First-principles data

Experimentally, Sb (R-3m) has a volume of 29.96 Å³/atom (4 K, diffraction).
Q: What does DFT-PBE give for rhombohedral Sb (space group R-3m)?
A: The mean atomic volume is 31.8 Å³ per atom.

Task: estimate the PET-MAD-S 1.6 (machine-learned potential) result for W3Ag2 (space group Fmmm) (under biaxial strain of +1.2% in the (100) plane).
Answer: mean atomic volume 16.7 Å³ per atom

Task: estimate the PET-OMAD-S (machine-learned potential) result for ordered CsSnCl2.5Br0.5 (space group Cmmm).
Answer: mean atomic volume 34.2 Å³ per atom

Experiment gives ZrN (Fm-3m) a volume of 11.99 Å³/atom (diffraction).
Q: What does DFT (r2SCAN) give for rock-salt ZrN (space group Fm-3m)?
A: The mean atomic volume is 12.0 Å³ per atom.

Q: What does WC give for ordered ScGa0.5Al0.5O3 (space group Cm)?
A: The mean atomic volume is 11.0 Å³ per atom.

Q: What does SevenNet-l3i5 (machine-learned potential) give for BaMn2SnO6 (space group P4/mmm)?
A: The mean atomic volume is 12.2 Å³ per atom.

Task: estimate the DFT-PBE result for CaPbSn2O6 (space group Amm2).
Answer: mean atomic volume 13.6 Å³ per atom

Q: What does DFT (LDA) give for Mg2TiSiO6 (space group R3) ([0001] axis strained uniaxially by +3%)?
A: The mean atomic volume is 9.5 Å³ per atom.

Task: estimate the DFT (LDA) result for KLi2BN2 (space group I4/mmm).
Answer: mean atomic volume 11.0 Å³ per atom

Experimentally, MnSbSe2I (C2/m) has a volume of 27.15 Å³/atom (153 K, diffraction).
Q: What does DFT-PBEsol give for MnSbSe2I (space group C2/m) (ferromagnetic order)?
A: The mean atomic volume is 25.8 Å³ per atom.

Task: estimate the DFT (r2SCAN) result for ordered Sn0.5Si0.5Ge2Pb (space group Amm2) (under biaxial strain of +0.75% in the (010) plane).
Answer: mean atomic volume 28.5 Å³ per atom

Task: estimate the DFT (r2SCAN) result for Sn2ZrSiO6 (space group Amm2).
Answer: mean atomic volume 13.4 Å³ per atom

Task: estimate the DFT-PBE result for CuGaSeTe (space group Cc) (+2% biaxial strain in the (100) plane).
Answer: mean atomic volume 26.1 Å³ per atom

Q: What does DFT-PBE give for SnGe2O6 (space group C222) (under 2.5 GPa)?
A: The mean atomic volume is 18.1 Å³ per atom.

Measurements on unstrained NiTa2O6 (P42/mnm) find a volume of 11.33 Å³/atom (diffraction).
Q: What does DFT-PBEsol give for NiTa2O6 (space group P-1) (under biaxial strain of -1% in the (001) plane)?
A: The mean atomic volume is 12.0 Å³ per atom.

Q: What does WC give for Mg2PtPd (space group Fm-3m)?
A: The mean atomic volume is 15.5 Å³ per atom.

Task: estimate the DFT-PBEsol result for VAl (space group P-6m2) (under biaxial strain of +3% in the (0001) plane).
Answer: mean atomic volume 14.8 Å³ per atom

Q: What does DFT-PBEsol give for Sn5Si2C (space group P3m1)?
A: The mean atomic volume is 26.0 Å³ per atom.

Q: What does PET-OMat-S (machine-learned potential) give for Ni2In-type Cu2In (under 7.5 GPa)?
A: The mean atomic volume is 14.4 Å³ per atom.

Q: What does PET-OMAD-S+D3(BJ) (machine-learned potential) give for InGa2Sb3 (space group I-4m2) (under biaxial strain of +2.4% in the (100) plane)?
A: The mean atomic volume is 30.3 Å³ per atom.

Task: estimate the AM05 result for VCrB7C (space group Pm) (under biaxial strain of +1.5% in the (001) plane).
Answer: mean atomic volume 7.4 Å³ per atom

Task: estimate the DFT-PBE result for YIn3N4 (space group Cmmm).
Answer: mean atomic volume 13.5 Å³ per atom

Task: estimate the DFT-PBE result for Sr2Hg2CTe (space group P-6).
Answer: mean atomic volume 27.3 Å³ per atom

In experiments on Mn3ZnN (Pm-3m), the volume is 11.88 Å³/atom (diffraction).
Task: estimate the SCAN result for Mn3ZnN (space group Pm-3m) (remark: not the ground state; doubtful).
Answer: mean atomic volume 12.1 Å³ per atom